Calculated properties

Q: What does AM05 give for ordered Ta₁.₅Nb₁.₅C₂ [Amm2]?
A: The volume per atom is 11.8 A^3/atom.

Task: estimate the DFT-HSE06 result for Ca2HgNSb [P4/mmm].
Answer: computed E_gap 0.00 eV

Task: estimate the evGW0@r²SCAN result for Mn3V2O8 [P-1].
Answer: computed E_gap 2.38 eV

Q: What does DFT-r2SCAN give for CoPtSi₄ [R3̄m]?
A: The electron-phonon resistivity at 300 K is 11.8 μΩ cm.

Q: What does DFT-r2SCAN give for MgVGe [P4/nmm] (under 4 GPa)?
A: The cell parameter a is 3.777 angstrom, the c is 6.728 angstrom, the D_calc is 5.117 g/cm3, the average nearest-neighbor distance is 2.605 angstrom, the shortest V–neighbor distance in the first coordination shell is 2.553 angstrom and the maximum first-shell V–neighbour separation r_max is 2.976 angstrom.

In the lab, unstrained TiCu2Al (Fm-3m) shows a volume of 13.66 Å³/atom (diffraction).
Q: What does MS0 give for TiCu2Al [Fm-3m] (+1.6% biaxial strain in the (001) plane)?
A: The volume per atom is 13.4 A^3/atom.

Task: estimate the HLE17 result for ScSbGa₂O₆ [Pcc2].
Answer: directionally averaged hole effective mass (harmonic mean) 1.824 mₑ

Q: What does optB88-vdW give for rock-salt NbC [Fm-3m] (+2.25% uniaxial strain along [111])?
A: The DOS near EF (about ±0.2 eV) is 0.386 states/eV per atom, the mean carrier speed at the Fermi energy is 7.684 10⁵ m/s, the total energy per atom referenced to zero strain is 7.132 meV atom⁻¹ and the σ (uniaxial, tension positive) is 9.137 GPa.

Task: estimate the PET-MAD-S 1.6 (machine-learned potential) result for KRb₂Nb₃O₉ [P3m1].
Answer: speed of sound (shear waves, polycrystal) 2.461 km/s and elastic-constant Debye temperature TD 345.7 K

Task: estimate the DFT-r2SCAN result for Sr2CdO2Br2 [C2/m].
Answer: conduction-band effective mass 0.39 mₑ

Task: estimate the DFT-r2SCAN result for Al₃InNPAs₂ [Amm2].
Answer: DOS near EF (about ±0.4 eV) 0.133 states/eV per atom

Q: What does DFT-PBEsol give for NaSe [C2/m]?
A: The computed E_gap is 0.64 eV.

Q: What does HSE06+BSE give for CuAg₂Al₃O₆ [C2/m]?
A: The n_BSE(589 nm) is 2.458.

Task: estimate the DFT-PBEsol result for Ti₃SnO₈ [P4̄3m].
Answer: lowest zone-centre optic mode frequency (negative when imaginary) -199.4 1/cm

Task: estimate the HISS result for MgPb₂SSe₂ [Cmc2₁] (in the unit cell of MgHg₂SSe₂).
Answer: computed lowest direct bandgap 0.892 eV

Q: What does GFN1-xTB (tight binding) give for BN [P6̄m2] (+0.5% strain applied along the [0001] axis)?
A: The total energy per atom referenced to zero strain is 0.008 meV atom⁻¹ and the σ (uniaxial, tension positive) is 0.051 GPa.

Task: estimate the PET-OMat-S (machine-learned potential) result for ilmenite-type ZnSiO₃ [R3̄].
Answer: average lattice thermal conductivity at 300 K 9.272 W/mK, lattice thermal conductivity κ⊥ (normal to c) at 300 K 10.63 W/mK, κL along the c axis at 300 K 6.546 W/mK and average κL at 300 K (isotopically pure) 9.473 W/mK

Task: estimate the DFT-HSE06 result for Zr2BC [Amm2].
Answer: DOS near EF (about ±0.2 eV) 0.263 states/eV per atom, mean carrier speed at the Fermi energy 5.908 10⁵ m/s, Voigt–Reuss–Hill shear modulus 161.7 GPa, Young's modulus (Voigt–Reuss–Hill average) 384.2 GPa, Poisson's ratio (Hill) 0.188 and longitudinal wave velocity of the polycrystalline aggregate 7.874 km/s

Q: What does HISS give for LaHfRh2 [P4/mmm]?
A: The lowest zone-centre optic mode frequency (negative when imaginary) is 61.23 1/cm.

Q: What does rev-vdW-DF2 give for CaZrCl₆ [Fm3̄m]?
A: The computed lowest direct bandgap is 3.173 eV.

Q: What does TASK give for Ag₄TiS₄ [I4̄2m]?
A: The directionally averaged hole effective mass (harmonic mean) is 1.381 mₑ.

Q: What does r²SCAN+D3(BJ) give for AlSbSe₃ [C2/m]?
A: The incompressibility is 21 GPa.

Q: What does DFT-PBEsol give for CdV₂O₆ [C2/m] (in the unit cell of ZnV₂O₆) (remark: doubtful)?
A: The lowest zone-centre optic mode frequency (negative when imaginary) is 78.75 1/cm.

Task: estimate the DFT-PBEsol result for ScHf₃Zr₂ [P6̄2m].
Answer: (ρλ)_ab 18.33 10⁻¹⁶ Ω m², ρ0λ along c 21.19 10⁻¹⁶ Ω m², Poisson's ratio (Hill) 0.269, longitudinal wave velocity of the polycrystalline aggregate 4.224 km/s, speed of sound (shear waves, polycrystal) 2.374 km/s and elastic-constant Debye temperature TD 280.6 K

Q: What does DFT-r2SCAN give for CaCoAlSi₂ [I4̄m2]?
A: The volume per atom is 16.2 A^3/atom.

Task: estimate the DFT-HSE06 result for SrMn2NAs [Cmcm] (remark: doubtful: it relaxed to a cell whose proportions differ from the given one's by over 8%).
Answer: magnetic moment 0.00 μB per atom

Q: What does LDA (VWN) give for KAg₃Se₂ [P3̄m1]?
A: The conduction-band effective mass is 0.31 mₑ.

Task: estimate the AM05 result for Sc3GeTe2 [P-3m1] (on the lattice of Y3GeTe2).
Answer: computed E_gap 0.00 eV

Task: estimate the DFT-PBEsol result for Zn3CdAl2P2N8 [P1].
Answer: conduction-band effective mass 0.32 mₑ

Task: estimate the DFT-r2SCAN result for Na₃InI₃Cl₃ [P1].
Answer: D_calc 3.550 g/cm3, average nearest-neighbor distance 2.731 angstrom, cell parameter a 7.304 angstrom, cell length b 7.362 angstrom, c 7.648 angstrom and average distance d_avg from Cl to the 4 nearest atoms 2.795 angstrom

Task: estimate the PET-MAD-S 1.6 (machine-learned potential) result for MgZn2SSe2 [Cm].
Answer: Voigt–Reuss–Hill shear modulus 26.12 GPa, Young's modulus (Voigt–Reuss–Hill average) 68.40 GPa, Poisson's ratio (Hill) 0.309, longitudinal wave velocity of the polycrystalline aggregate 4.742 km/s, speed of sound (shear waves, polycrystal) 2.492 km/s and elastic-constant Debye temperature TD 293.0 K

Q: What does r²SCAN+D3(BJ)-ATM give for ScAlO₃ [R3̄c]?
A: The heat of formation is -3.52 eV/atom.